First-principles data

Crystal, Symmetry, System, Functional, Remark, Result, experiment
Ge5C3, P-43m, -, DFT-PBE, -, longitudinal speed of sound in a polycrystal 6.612 km/s; transverse speed of sound in a polycrystal 4.118 km/s; elastic Debye temperature 548.3 K, -
Rb2SbCl6, -, "(111)-oriented slab, around 12 Å in thickness", DFT-PBEsol, -, density of states within about 0.2 eV of the Fermi level 0.375 states/eV per atom, -
NbSiC2, P3m1, -, DFT (LDA), -, density of states within about 0.4 eV of the Fermi level 0.365 states/eV per atom, -
Pb3S2Se, Immm, -, DFT-PBE, doubtful: it includes the strain energy of another functional's geometry, formation energy -0.55 eV per atom, -
antiperovskite La3InC, -, "S_C center, S doping level: 25%", DFT (LDA), -, density of states within about 0.4 eV of the Fermi level 0.684 states/eV per atom, -
Zr3Ta4C7, C2/m, -, DFT-PBEsol, -, formation energy -0.81 eV per atom, -
CoFe (010), Cmmm, 12.1-Å-thick slab, EAM (force field), -, surface energy 1.77 J/m², -
HfTiSi2, P21/m, "(010) surface, 5.6 Å film", DFT-PBE, -, surface energy 1.82 J/m², -
MoAl5 (10-10), P6322, 12.7-Å-thick slab, DFT-r2SCAN, -, density of states within about 0.2 eV of the Fermi level 0.336 states/eV per atom, -
ordered CdSe0.2Te0.8, Cm, -, HSE06@PBE, -, calculated band gap 1.13 eV, "CdSe0.2Te0.8 (alloy, F-43m): band gap 1.43 eV (photoluminescence)"
Re2Al, I4/mmm, "neutral Al-on-Re antisite, 27-atom cell, Al-rich", DFT-PBEsol, -, formation energy 1.04 eV, -
NaMgBO3, C2/c, "Pb_Na center, 1 in every 6 substituted", DFT-PBEsol, -, substitution energy 3.75 eV, -
MoAsI, P63mc, "I_Mo[0] center, 24-atom supercell, referenced to the pure elements", DFT (LDA), doubtful: it includes the strain energy of another functional's geometry, formation energy 1.34 eV, -
ordered Sc0.8Ga0.2N, R-3m, "v_Sc[0] center (site 2 of 2), 40-atom supercell, referenced to the pure elements", DFT-PBE, -, formation energy 8.85 eV, -
β-Si3N4, P63/m, "v_Si[0] center, calculated in a cell of 28 atoms", HSE03, doubtful, net spin moment of the cell 2.001 μB, -
B1 AgBr (001), -, 5.8-Å-thick slab, DFT-r2SCAN, -, electron affinity 4.20 eV, AgBr (Fm-3m): electron affinity 3.5 eV
CoNiAl2, P4/mmm, -, RPBE, doubtful: it includes the strain energy of another functional's geometry, formation energy -0.59 eV per atom, -
Sr2CuO3 (001), Immm, 6.4-Å-thick slab, DFT-r2SCAN, -, work function 2.15 eV, -
Ti2VCN2, P3m1, -, DFT-PBEsol, -, density of states within about 0.2 eV of the Fermi level 0.441 states/eV per atom; shear modulus (Hill average) 208.1 GPa; Young's modulus (Hill average) 508.2 GPa; elastic constant C11 570.9 GPa; elastic constant C12 151.8 GPa; elastic constant C13 185.8 GPa, -
BeZnS2, P3m1, -3% biaxial strain in the (0001) plane, PW91, -, calculated widest gap near the Fermi level 2.802 eV; calculated gap between filled and empty levels 2.802 eV, -
Ti, -, "(001) film, about 12 Å thick, with Sb for the outermost Ti", DFT (LDA), -, density of states within about 0.2 eV of the Fermi level 1.070 states/eV per atom, -
HfZrSe3S, -, ultrathin sheet, DFT-PBE, -, electron affinity 5.17 eV, -
WMoO4, Cm, -, PET-OMAD-S+D3(BJ) (machine-learned potential), -, lowest optical phonon at the zone centre (negative if imaginary) 191.0 cm⁻¹, -
AuSb2, Pa-3, "Si_Sb center, 1 in every 16 substituted", DFT-r2SCAN, -, density of states within about 0.4 eV of the Fermi level 0.392 states/eV per atom, -